DFT (PBEsol) gives K2FCl in R-3m a V/N of 24 A^3/atom.
DFT (PBEsol) predicts that Mo2VHf2 in R-3m (uniaxially strained by +2.4% along [11-20]) has a D(E) averaged from about 0.2 eV below to about 0.2 eV above E_F of 1.112 states/eV per atom, an E_strained − E_unstrained of 3.605 meV/atom and a uniaxial tensile stress (negative in compression) of 2.823 GPa.
optB88-vdW predicts that Y2La3Mg in P4/mmm (uniaxially strained by +0.75% along [110]) has a V/N of 33 A^3/atom.
DFT-LDA predicts that Al5N2As3 in R3m has a V/N of 17 A^3/atom.
DFT (PBEsol) predicts that AlInAsSb in Pmm2 (uniaxially strained by +1.2% along [010]) (remark: doubtful: the gap is so narrow that the bands may be crossed or inverted) has a theoretical min. direct gap of 0.106 eV.
WC predicts that CdK4P2 in R-3m has a formation enthalpy of -0.4 eV/atom.
AM05+U gives InCrCu2O4 in C2/m (remark: not the ground state) a net magnetization of 0.0 μB per atom.
DFT (PBEsol) predicts that K5H4F in C2/m has a V/N of 21 A^3/atom.
PBEsol+D3(BJ) gives velikite (SnHgCu2S4) a theoretical bandgap of 0.0 eV. Measurements on SnHgCu2S4 (I-42m) find a band gap of 0.83 eV (powder, UV/Vis/NIR diffuse reflectance).
HSE12 predicts that SiGeC3 in Cm (remark: doubtful: the cell is unstable against strain in DFT) has an arithmetic mean of the Voigt and Reuss shear moduli of 158.9 GPa, a VRH-averaged elastic modulus E of 382.9 GPa, a Poisson's ratio (Voigt–Reuss–Hill average) of 0.205, a Vickers hardness (empirical model) of 24.00 GPa, a polycrystalline longitudinal sound velocity of 9.797 km/s and an aggregate shear-wave velocity V_S of 5.971 km/s.
DFT-LDA predicts that Sr2Ir in Fm-3m has a V/N of 29 A^3/atom.
HSE06 hybrid DFT predicts that WLi3O3F3 in R3 has a theoretical bandgap of 6.3 eV.
r2SCAN+D4 gives CdBeSe2 in P-4m2 (remark: without LO-TO splitting) a highest optical phonon frequency at Γ of 493 cm⁻¹.
DFT (PBEsol) predicts that AlIrHfBa in F-43m (remark: without LO-TO splitting) has a highest optical phonon frequency at Γ of 237 cm⁻¹.
r2SCAN meta-GGA predicts that Rh3ZrY2 in P-3m1 has a V/N of 19 A^3/atom.
SCAN gives gallium nitride ([0001]–[1-100] shear strain: +1.5%) a theoretical bandgap of 2.4 eV. When unstrained GaN (P63mc) is measured, the band gap is 3.34 eV.
DFT-LDA predicts that ZrMg2N2 in P-3m1 (uniaxially strained by -2% along [0001]) has a D(E) averaged from about 0.2 eV below to about 0.2 eV above E_F of 0.245 states/eV per atom.
DFT (PBEsol) gives GaAl2La3Ca3Si3 in C2 a D(E) averaged from about 0.4 eV below to about 0.4 eV above E_F of 0.599 states/eV per atom, an arithmetic mean of the Voigt and Reuss shear moduli of 33.84 GPa, a VRH-averaged elastic modulus E of 84.35 GPa, a highest zone-center phonon frequency of the computed cell of 338.4 cm⁻¹, a ΔE_mix vs. Amm2 CaLaGaSi and Amm2 CaLaAlSi of 0.875 meV/atom and a Poisson's ratio (Voigt–Reuss–Hill average) of 0.246.
AFQMC predicts that Ag2CaS2 in P-3m1 has a cohesive energy (E_coh) of 3.686 eV/atom.
optB88-vdW predicts that ZnLiRbS2 in C2/c has a theoretical bandgap of 2.6 eV.
DFT (PBEsol) predicts that ZnSr4 in I4/m has a D(E) averaged from about 0.2 eV below to about 0.2 eV above E_F of 1.189 states/eV per atom, an arithmetic mean of the Voigt and Reuss shear moduli of 6.44 GPa, a VRH-averaged elastic modulus E of 16.92 GPa, a c11 of 20.93 GPa, a c12 of 15.63 GPa and a c13 of 6.94 GPa.
SOGGA11 gives In2Ni4Co2BC in I4/mmm a formation enthalpy of -0.2 eV/atom.
DFT (PBEsol) gives LiK2F3 in C2/c (remark: doubtful: the cell and its end members may not have kept one structure) a ΔE_mix vs. Fm-3m KF and Fm-3m LiF of 109.2 meV/atom.
HSE06 hybrid DFT gives MgLi2BrCl3 in Amm2 a theoretical bandgap of 6.4 eV.